Computed values

* Al3N2P (Amm2): r2SCAN+D3(BJ) computed smallest direct gap 1.094 eV
* ReSTe (P3m1): PBE+D3(BJ) mean atomic volume 20.1 Å3/atom [expt.: ReSTe (F-43m): volume = 21.19 Å³/atom (diffraction)]
* NbWSe4 (P-3m1): GFN1-xTB (tight binding) electronic density of states near the Fermi level (within about 0.4 eV) 0.547 states/eV per atom
* HgClI (P-4m2), +1.5% shear deformation between [100] and [001]: PBEsol+D3 (remark: doubtful) direction-averaged hole mass mh (harmonic mean) 0.553 m₀